r2SCAN+rVV10 gives the AsIn(110) surface an ionization potential of 5.1 eV. Experimentally, it has an ionisation energy of 5.42 eV ((110) face).